Simulation summary

DFT-LDA predicts that BaZnCd3 (I4mm) has a D(E) averaged from about 0.2 eV below to about 0.2 eV above E_F of 0.671 states/eV per atom.

HSE06 hybrid DFT predicts that ReRh3 (P63/mmc) has a D(E) averaged from about 0.2 eV below to about 0.2 eV above E_F of 0.809 states/eV per atom.

HSEsol+SOC predicts that LaZrNi2Ge2 (P-3m1) has a D(E) averaged from about 0.2 eV below to about 0.2 eV above E_F of 0.346 states/eV per atom.

r2SCAN+rVV10 predicts that VAu (P4/nmm) has a D(E) averaged from about 0.2 eV below to about 0.2 eV above E_F of 0.596 states/eV per atom, a mean magnitude of the group velocity on the Fermi surface of 3.929 10⁵ m/s, a spin polarization P close to the Fermi level of 28.03 % and a max. atomic spin moment m_s of 0.828 μB.

AM05 gives TiAg2Al (Fm-3m) a D(E) averaged from about 0.2 eV below to about 0.2 eV above E_F of 0.551 states/eV per atom and a mean magnitude of the group velocity on the Fermi surface of 4.142 10⁵ m/s.

DFT-LDA predicts that Sc4O2SbTe (P-6m2) has a D(E) averaged from about 0.2 eV below to about 0.2 eV above E_F of 0.439 states/eV per atom.

v2-sregTM predicts that MgRhZn (Amm2) has a D(E) averaged from about 0.2 eV below to about 0.2 eV above E_F of 0.259 states/eV per atom.

r2SCAN meta-GGA gives In4GaN2Sb3 (R3m) (remark: doubtful) a D(E) averaged from about 0.2 eV below to about 0.2 eV above E_F of 0.175 states/eV per atom.

DFT (PBEsol) gives Cu2Ag (P4/nmm) a D(E) averaged from about 0.2 eV below to about 0.2 eV above E_F of 0.307 states/eV per atom, a polarization-averaged intraband plasma energy of 7.935 eV, a bare in-plane plasma frequency ω_p,ab of 7.819 eV, a Drude plasma energy ħω_p along the c axis of 8.161 eV, a direction-averaged ρλ of 8.346 10⁻¹⁶ Ω m² and an in-plane ρλ product of 8.633 10⁻¹⁶ Ω m².

HSE06 hybrid DFT gives Y2ZrIr3 (P-3m1) a D(E) averaged from about 0.2 eV below to about 0.2 eV above E_F of 0.515 states/eV per atom.

rSCAN gives Zr2CuGe (P4/mmm) (constrained to the Ti2CuGe lattice) a D(E) averaged from about 0.2 eV below to about 0.2 eV above E_F of 0.614 states/eV per atom.

DFT (PBEsol) gives Mo2N (R-3m) (at a pressure of 8 GPa) a D(E) averaged from about 0.2 eV below to about 0.2 eV above E_F of 0.550 states/eV per atom and a mean magnitude of the group velocity on the Fermi surface of 4.254 10⁵ m/s.

r2SCAN meta-GGA predicts that B27 FeB has a D(E) averaged from about 0.2 eV below to about 0.2 eV above E_F of 0.525 states/eV per atom, a spin polarization P close to the Fermi level of -44.91 % and a max. atomic spin moment m_s of 2.176 μB. In experiments on it, the ordered moment is 1.1 μB (for Fe, 4 K, magnetisation).

HSE06 hybrid DFT gives AuZn2Ge (P63/mmc) a D(E) averaged from about 0.2 eV below to about 0.2 eV above E_F of 0.398 states/eV per atom.

PBEsol+U gives MoRuIrO6 (P3m1) ((0001)-plane biaxial strain: -0.5%) a D(E) averaged from about 0.2 eV below to about 0.2 eV above E_F of 0.269 states/eV per atom, a spin polarization P close to the Fermi level of 5.87 % and a max. atomic spin moment m_s of 1.883 μB.

r2SCAN meta-GGA gives Be3HgS4 (Cmmm) a D(E) averaged from about 0.2 eV below to about 0.2 eV above E_F of 0.036 states/eV per atom.

TM predicts that Pb2CuO4 (I4/mmm) has a D(E) averaged from about 0.2 eV below to about 0.2 eV above E_F of 0.402 states/eV per atom.

r2SCAN+SOC gives Si2CGe (P-4m2) (-1% uniaxial strain along [100]) a D(E) averaged from about 0.2 eV below to about 0.2 eV above E_F of 0.047 states/eV per atom.

DFT (PBEsol) predicts that BaCa (Fd-3m) (remark: doubtful) has a D(E) averaged from about 0.2 eV below to about 0.2 eV above E_F of 1.418 states/eV per atom and a mean magnitude of the group velocity on the Fermi surface of 1.898 10⁵ m/s.

r2SCAN meta-GGA gives ordered AlAs0.5Sb0.5 (R-3m) a D(E) averaged from about 0.2 eV below to about 0.2 eV above E_F of 0.346 states/eV per atom and a mean magnitude of the group velocity on the Fermi surface of 8.640 10⁵ m/s.

rVV10 gives ZnP2 (P-3m1) a D(E) averaged from about 0.2 eV below to about 0.2 eV above E_F of 0.300 states/eV per atom and a mean magnitude of the group velocity on the Fermi surface of 8.677 10⁵ m/s.

DFT (PBEsol) gives A15 V3Ir (+3.6% biaxial strain parallel to (111), zero out-of-plane strain) a D(E) averaged from about 0.2 eV below to about 0.2 eV above E_F of 0.701 states/eV per atom, an energy relative to the unstrained structure of 57.65 meV per atom and an average in-plane normal stress (+ tensile, − compressive) of 17.85 GPa.

OFR2 predicts that C15 TiCr2 ((001)-plane biaxial strain: +1.5%) has a D(E) averaged from about 0.2 eV below to about 0.2 eV above E_F of 0.534 states/eV per atom, an energy relative to the unstrained structure of 4.832 meV per atom and an average in-plane normal stress (+ tensile, − compressive) of 4.064 GPa.

r2SCAN meta-GGA predicts that Ga2S3 (R-3c) (on the lattice of In2S3) has a D(E) averaged from about 0.2 eV below to about 0.2 eV above E_F of 0.158 states/eV per atom.